First-principles data

With PET-OMAD-S (machine-learned potential), we obtain for TiZr5N6 (P-6m2) a volume per atom of 11 Å³/atom. Calculations on dibismuth tritelluride (Bi₂Te₃) (R3̄m, rhombohedral) with DFT (LDA) yield a volume per atom of 33 Å³/atom. When Bi2Te3 (R-3m) is measured, the volume is 33.87 Å³/atom (diffraction). Calculations on cubic perovskite magnesium zirconium trioxide with DFT-r2SCAN (remark: doubtful) yield an orientationally averaged effective hole mass (harmonic average) of 1.553 m_0. With PET-OMat-S (machine-learned potential), we obtain for Al₂NP (P3m1, trigonal) (+2% equibiaxial strain in (0001)) a min. optical phonon freq. at Γ (imag. as negative) of 143.1 1/cm. Calculations on MgZnSn₄O₁₀ (Amm2, orthorhombic) (-2% equibiaxial strain in (001)) with DFT-r2SCAN yield a lattice constant a of 10.05 angstrom, a lattice constant b of 3.866 angstrom, a c-axis lattice parameter of 10.51 angstrom, a density ρ of 5.896 g/cm^3, a mean nearest-neighbour (NN) spacing of 2.003 angstrom and a d_min(Zn–first shell) of 1.954 angstrom. Calculations on a sheet of InS (+2.4% uniaxial strain along a shortest lattice vector) with DFT-PBEsol (remark: doubtful) yield an orientationally averaged effective hole mass (harmonic average) of 3.337 m_0. With revPBE, we obtain for rock-salt germanium(II) selenide (-1.5% equibiaxial strain in (001)) a calculated VBM–CBM gap of 0.4 eV. In the lab, unstrained GeSe (Pnma) shows a band gap of 1.2 eV (optical). Calculations on gadolinium orthoaluminate (GdAlO₃) (R3̄c, rhombohedral) (uniaxial ε_[11̄00] = +3%, ε⊥ = 0) with DFT-PBE (remark: doubtful: the cells may differ in a second way, such as a distortion that only some of them made, so their differences needn't come from the stated change) yield a mean nearest-neighbour (NN) spacing of 1.998 angstrom, a d_min(O–first shell) of 1.911 angstrom and a longest O–X distance (X = first-shell neighbor) of 1.960 angstrom. Calculations on GaBP2 (R3m) with PBEsol+D3(BJ) yield a C33 of 296.6 GPa, a C44 of 69.86 GPa, a Poisson's ratio (Hill) of 0.224, a Vickers hardness predicted by an empirical model of 11.84 GPa, an aggregate compressional wave velocity VP of 7.609 km/s and a polycrystalline transverse sound velocity of 4.540 km/s. Calculations on Ruddlesden-Popper Ba₂ZrO₄ (-3% axial strain in the [110] direction) with DFT-PBE yield a volume per atom of 17 Å³/atom. Measurements on unstrained Ba2ZrO4 (I4/mmm) find a volume of 17.16 Å³/atom (diffraction). With MACE-MPA-0 (machine-learned potential), we obtain for FeCo₃ (Cmmm, orthorhombic) (+2.4% equibiaxial strain in (001)) a strain energy per atom of 11.50 meV/atom and a mean biaxial stress (tension positive) of 6.681 GPa. Calculations on Li₆O₂ClBr (P4/mmm, tetragonal) (-2% equibiaxial strain in (001)) with HSE06@PBE yield a calculated direct band gap of 6.141 eV. Calculations on BeCd₄Zn₃Se₈ (Pm, monoclinic) with HSE06@PBE yield a calculated direct band gap of 1.961 eV. With vdW-DF, we obtain for Hf₂ZrSi₂N₅ (I4/mmm, tetragonal) (remark: doubtful: it includes the strain energy of another functional's geometry) a ΔEf of -0.9 eV per atom. Calculations on B1 scandium(III) nitride (+2% biaxial strain parallel to (001), zero out-of-plane strain) with DFT-HSE06 yield a calculated VBM–CBM gap of 0.9 eV. In the lab, unstrained ScN (Fm-3m) shows a band gap of 0.9 eV. With DFT-PBEsol, we obtain for alpha-ditantalum carbide (+2% equibiaxial strain in (0001)) a DOS within ~0.2 eV of EF of 0.252 states/eV per atom, a mean magnitude of the group velocity on the Fermi surface of 4.228 10⁵ m/s, a strain energy per atom of 18.35 meV/atom and a mean biaxial stress (tension positive) of 10.73 GPa.